trigonal Au1 In2 Ni1 Pd1 [P3m1]; PET-OMat-S (machine-learned potential); cell volume per atom: 18.6 A^3/atom
rhombohedral Cd2 In2 O5 [R3m]; hybrid DFT (HSE06); cell volume per atom: 14.6 A^3/atom
tetragonal Cs4 K4 Se3 Te1 [I4mm]; PET-OMat-S (machine-learned potential); cell volume per atom: 43.4 A^3/atom
monoclinic Ge2 Mo1 Ru1 [P21]; PET-OMAD-S (machine-learned potential); cell volume per atom: 14.6 A^3/atom
tetragonal Ga4 Rh1 Sc5 [P4/mmm]; DFT (r2SCAN); cell volume per atom: 18.2 A^3/atom
orthorhombic Co1 Sn4 [Ccce]; DFT (r2SCAN); cell volume per atom: 22.6 A^3/atom
orthorhombic Cd1 Se3 Te2 Zn4 [Imm2]; DFT (PBEsol); cell volume per atom: 25.7 A^3/atom
orthorhombic Bi1 Pd3 [Pmma]; DFT (r2SCAN); cell volume per atom: 17.3 A^3/atom
orthorhombic Sn4 Sr1 [Cmcm]; PET-MAD-S 1.6 (machine-learned potential); cell volume per atom: 29.0 A^3/atom [experiment: volume 28.32 Å³/atom (293 K, diffraction)]
tetragonal Cd5 Se4 Te1 [I-4]; hybrid DFT (HSE06); cell volume per atom: 30.2 A^3/atom
tetragonal Ag2 B1 Ga1 O4 [I-4]; hybrid DFT (HSE06); cell volume per atom: 11.3 A^3/atom
tetragonal Co2 Cs1 P2 [I4/mmm]; SevenNet-0 (machine-learned potential); cell volume per atom: 20.3 A^3/atom
Rb2ZrCl4Br2 [I4/m]; DFT (r2SCAN); cell volume per atom: 31.5 A^3/atom
monoclinic Cu2 In1 S2 Se1 [Cc]; DFT (PBEsol); cell volume per atom: 20.3 A^3/atom
triclinic Ga4 Se1 Te5 [P1]; PET-OMat-S+D3(BJ) (machine-learned potential); cell volume per atom: 29.9 A^3/atom
tetragonal B1 La1 N1 Pt1 [P4/nmm]; DFT (PBEsol); cell volume per atom: 14.1 A^3/atom
tetragonal Cu1 In2 Pd3 [P4/mmm]; DFT (r2SCAN); cell volume per atom: 16.0 A^3/atom
CsCuTiSe3 [P21/m]; DFT (PBEsol); cell volume per atom: 24.9 A^3/atom
MnSi2 [I4/mmm]; DFT (r2SCAN); cell volume per atom: 11.5 A^3/atom
V4CrTe4 [I4/m]; DFT (r2SCAN); cell volume per atom: 20.6 A^3/atom
tetragonal Br3 Cs1 Cu1 [I4/mmm]; PET-OMat-S (machine-learned potential); cell volume per atom: 33.1 A^3/atom [experiment: Br3 Cs1 Cu1 (C2221): volume 30.98 Å³/atom (diffraction)]
orthorhombic Al2 Co6 Nb1 Rh6 Ta1 [Imm2]; MACE-MPA-0 (machine-learned potential); cell volume per atom: 13.4 A^3/atom
tetragonal Bi2 Nb4 Si1 [I4/mcm]; DFT (r2SCAN); cell volume per atom: 20.0 A^3/atom
MnWIr6 [P-6m2]; DFT (PBEsol) (remark: not the ground state); cell volume per atom: 13.9 A^3/atom